At the r2SCAN+rVV10 level, tetragonal Cd₄Ga₂HgSe₈ (I-4m2) shows a formation energy of -0.64 eV/atom. At the r²SCAN level, tetragonal CuHg₂InS₄ (I-42m) shows a formation energy of -0.42 eV/atom. According to r²SCAN, BiMnO(AsO4) (P-1) has a formation energy of -1.59 eV/atom. At the r²SCAN level, TcPt2 (Immm) shows a formation energy of -0.18 eV/atom. According to r²SCAN, tetragonal MnNb₈ (I4/mmm) has a formation energy of 0.02 eV/atom. According to r²SCAN, La16MnPd31B32C16 (I-42m) (no spin) has a formation energy of -0.57 eV/atom. According to r2SCAN+rVV10, hexagonal InS (P6₃/mmc) has a formation energy of -0.69 eV/atom. In experiments on InS (Pnnm), the formation enthalpy is -0.7157 eV/atom (298.15 K). According to r²SCAN, tetragonal Al₃CuSm (I4mm) has a formation energy of -0.52 eV/atom. According to r2SCAN+rVV10, rhombohedral ordered In₀.₅Al₀.₅O (R-3m) has a formation energy of -2.44 eV/atom. At the r2SCAN+rVV10 level, monoclinic BiCl₄Rb (P2/c) shows a formation energy of -1.61 eV/atom. At the HSE06+D3 level, tetragonal BrF₄₇Mo₈ (I4mm) shows a formation energy of -2.40 eV/atom. According to r2SCAN+rVV10, monoclinic Bi₇S₄₈Sb₂₄V (Cm) has a formation energy of -0.34 eV/atom. At the r2SCANh level, trigonal MgN₂₇Sc₁₈Y₈ (P-3m1) shows a formation energy of -2.01 eV/atom. According to r2SCAN+rVV10, La3Si2O (Cmmm) has a formation energy of -1.46 eV/atom. According to r²SCAN, cubic Fe₄HfMn (F-43m) has a formation energy of -0.14 eV/atom. According to r²SCAN, orthorhombic Ni₂Th (Cmmm) (non-spin-polarized) has a formation energy of -0.37 eV/atom. According to r²SCAN, hexagonal AuGaLi (P6₃/mmc) has a formation energy of -0.49 eV/atom. According to r²SCAN, yttrium iron garnet (Fe₅O₁₂Y₃) has a formation energy of -2.55 eV/atom. Experimentally, Fe5O12Y3 (Ia-3d) has a formation enthalpy of -4980 kJ/mol (cubic garnet, powder, 298 K, oxide melt drop solution calorimetry). At the r²SCAN level, Cu2BeSiTe4 (I-4) shows a formation energy of -0.21 eV/atom. At the r²SCAN level, hexagonal AuGa₃Th₂ (P-6m2) shows a formation energy of -0.70 eV/atom. At the r²SCAN level, orthorhombic BKLi₂O₃ (Pnma) shows a formation energy of -2.33 eV/atom. According to HSE06+D3, tetragonal GeIn₂N₄Zn (I-42m) has a formation energy of -0.13 eV/atom. At the r²SCAN level, La16Al13 (P-62m) shows a formation energy of -0.42 eV/atom. At the r²SCAN level, hexagonal SeTi (P-6m2) shows a formation energy of -1.28 eV/atom. In the lab, SeTi (phase not stated) shows a formation enthalpy of -222 kJ/mol (298.15 K, provisional value, uncertainty 42 kJ/mol, phase homogeneity range uncertain, calorimetry).